[vdW-DF3-opt2] BaScNi₂Si₂ (barium scandium nickel silicide) (P4mm): volume = 19.8 Å³/atom
[DFT-r2SCAN] GaAlBSb₃ (Imm2): volume = 25.3 Å³/atom
[DFT-PBEsol] ordered RbMgAs₀.₅Sb₀.₅ (P4mm): volume = 30.7 Å³/atom
[DFT-r2SCAN] Ta₅Pd intermetallic (Cmmm): volume = 17.4 Å³/atom
[SevenNet-l3i5 (machine-learned potential)] Hf₂TaV₃N₆ (hafnium tantalum vanadium nitride) (R32): volume = 10.2 Å³/atom
[r2SCAN+SOC] ordered In₀.₅Al₀.₅BSb₂ (Pmm2): volume = 24.7 Å³/atom
[DFT-PBEsol] Al₄N₂PSb (Pm), +1.5% [001] uniaxial strain: volume = 16.2 Å³/atom
[GFN1-xTB (tight binding)] ordered Si₀.₅Ge₀.₁₂₅Sn₀.₃₇₅ (P2), +1.2% [001] uniaxial strain: volume = 24.9 Å³/atom
[DFT-HSE06] ordered K₀.₅Na₀.₂₅Li₀.₂₅CuSe (C2/m): volume = 21.4 Å³/atom
[SCAN+rVV10] CaMnSe2O8 (C2/m): volume = 13.7 Å³/atom
[DFT-HSE06] Li₂CrOCl₅ (Cm): volume = 22.8 Å³/atom
[DFT-PBEsol] TaRh₄Al₅ intermetallic (P4/mmm): volume = 13.8 Å³/atom
[DFT-HSE06] Pb₃CdSn₂Te₆ (lead cadmium tin telluride) (Amm2): volume = 32.8 Å³/atom
[SevenNet-0 (machine-learned potential)] ordered PbSe₀.₈Te₀.₂ (R3̄m), ε_biax = +2% in the (0001) plane: volume = 31.6 Å³/atom
[DFT-PBEsol] tellurium(IV) oxide (Fdd2), at p = 10 GPa: volume = 12.9 Å³/atom; vs experimental value: TeO2 (P41212) at ambient pressure: volume = 14.70 Å³/atom (diffraction)
[DFT-PBEsol] Zr₂RuIn intermetallic (P4/mmm), at p = 8 GPa: volume = 18.3 Å³/atom
[DFT-r2SCAN] CaPbF₄ (calcium lead fluoride) (P4/mmm): volume = 15.4 Å³/atom
[DFT (LDA)] SrPtGe₃ (strontium platinum germanide) (I4mm): volume = 19.7 Å³/atom
[DFT-PBEsol] Rb₂NaP (rubidium sodium phosphide) (P6₃/mmc), ε_biax = -1.5% in the (0001) plane: volume = 32.5 Å³/atom
[PET-MAD-S 1.6 (machine-learned potential)] Cu10SnGe (C2/m): volume = 12.7 Å³/atom
[DFT-r2SCAN] ScAg₅Si (scandium silver silicide) (P4/mmm): volume = 18.4 Å³/atom
[DFT-PBEsol] YSc5Se3S3 (Cm): volume = 19.0 Å³/atom
[DFT-PBEsol] Ba₂NiCu intermetallic (R3m): volume = 32.1 Å³/atom
[vdW-DF2] ordered InP₀.₅As₀.₂₅Sb₀.₂₅ (P3m1), ε_biax = -3% in the (0001) plane: volume = 30.8 Å³/atom